Al3NP2 [P63mc], at 2.5 GPa / r²SCAN / lowest ω_opt(Γ) (< 0 if imaginary): 62.64 cm-1
magnetite (Fe₃O₄) [Fd3̄m] / PBEsol+SOC / density of states N(E) averaged over approximately E_F ± 0.4 eV: 1.093 states/eV per atom / maximum atom-resolved spin moment: 3.749 μ_B / magnitude of the largest atomic orbital magnetic moment: 0.057 μ_B; vs observed: ordered moment 3.82 μB (for Fe, A site, polarized neutron diffraction)
TiMnTe₄ [P3̄m1], under an applied pressure of 1.5 GPa / r²SCAN / magnetization M: 0.51 μB/atom
MgIn₂SiO₆ [R3̄] / r2SCAN+D3(BJ) / E_f: -2.37 eV per atom
hexagonal InGaO₃ [P6₃/mmc], (112̄0) in-plane biaxial strain of -0.8% / PET-OMat-S (machine-learned potential) / volume: 11.9 Å³/atom; vs observed: unstrained InGaO3 (P63/mmc): volume 11.42 Å³/atom (diffraction)
Cs₂KNaOI₂ [Immm], (001) in-plane biaxial strain of +1.2% / HSE06 / calculated minimum direct band gap: 2.716 eV
Mg₃Se₂Te [I4̄m2] / PET-OMat-S+D3(BJ) (machine-learned potential) (remark: without LO-TO splitting) / highest-frequency Γ mode without LO–TO splitting: 313 cm-1
VPd₃Au₂ [Cmmm] / HSE06 (remark: not the ground state) / magnetization M: 0.46 μB/atom
LaCu₄Pd [F4̄3m] / LDA / E_f: -0.26 eV per atom
ordered Ga₀.₅Al₀.₅N [R3̄m] / mBJ / calculated minimum direct band gap: 3.966 eV
HfTi₂Ag₃ [P4/mmm] / HSE06 / volume: 17.8 Å³/atom
Mn₅Pt [Cmmm] / PBEsol (remark: doubtful) / ρ_calc: 11.05 g cm⁻³ / mean nearest-neighbor separation: 2.520 Å / lattice parameter a: 3.622 Å / b-axis length: 10.90 Å / c-axis length: 3.574 Å / average distance from the Mn site to its first coordination shell: 2.654 Å
ScCuOS [P4/nmm], at 5 GPa / WC / calculated minimum direct band gap: 1.694 eV
LaSbO4 [I41/a] / r²SCAN (remark: without LO-TO splitting) / highest-frequency Γ mode without LO–TO splitting: 738 cm-1
Cu₃In [Pm3̄m] / PBEsol / volume: 13.6 Å³/atom
HfTa₃Nb₂Au₂ [I4mm] / RPA@r2SCAN / E_f: -0.09 eV per atom
Ga₄N₂PAs [R3m], same cell size and shape as Al₄N₂PAs / HSE06 / density of states N(E) averaged over approximately E_F ± 0.2 eV: 0.057 states/eV per atom
PtS [P4₂/mmc], under uniaxial strain of -1.5% in the [100] direction / revTPSS / volume: 18.4 Å³/atom; vs observed: unstrained PtS (P42/mmc): volume 18.36 Å³/atom (diffraction)
Ba3BeN2O [P4/mmm] / BLYP / volume: 21.8 Å³/atom
Co₃CuAl₂ [P4mm] / AM05 / magnetization M: 0.40 μB/atom
RbInS₂ [R3̄m] / r²SCAN / directional harmonic mean hole mass ⟨1/m_h*⟩⁻¹: 0.715 m_0
Zr₈Co₂NiPd [P422] / r²SCAN / lattice parameter a: 6.444 Å / c-axis length: 5.404 Å / ρ_calc: 7.494 g cm⁻³ / mean nearest-neighbor separation: 2.708 Å
Al₃PAs₂ [I4̄m2], +1.6% biaxial strain parallel to (110), zero out-of-plane strain / PBEsol / E(ε) − E(0): 5.731 meV/atom / avg. in-plane stress (+ = tension): 2.579 GPa
Na2Ga2OSe3 [C2] / PBEsol / volume: 22.1 Å³/atom